Nb3V (Cmcm)
functional: DFT (PBEsol)
net spin moment: 0.00 μ_B/atom

FeIrO4 (I41md)
functional: r²SCAN+rVV10
average volume per atom: 10.2 Å^3/atom

ZnIn2SnP4 (I-42m), F on P's site
functional: the study of a defect in HSE06 (with r²SCAN's lattice and size correction)
donor level below the CBM (HSE06): 0.95 eV
HSE06 ionization energy of the deepest defect level, measured from the nearer band edge: 0.54 eV

BaCaFeN2 (C2/m)
functional: HSE06 hybrid DFT
calculated minimum direct band gap: 1.73 eV
calculated energy gap including spin-orbit interaction: 1.70 eV

B4C (boron carbide) (Cm)
functional: r2SCAN meta-GGA
net spin moment: 0.00 μ_B/atom

LiUO2(BO3) (P21/c), (100) slab, atoms: as cut
functional: band alignment in G0W0 (on r²SCAN's bands)
G0W0 ionization potential: 6.67 eV
G0W0 electron affinity: 1.05 eV

3R-silver aluminate
functional: r2SCAN meta-GGA
average volume per atom: 11.0 Å^3/atom
experiment: AgAlO2 (P63/mmc): volume 11.09 Å³/atom (diffraction)

Sr2Bi (I4/mmm)
functional: r²SCAN+rVV10
enthalpy of formation: -0.95 eV per atom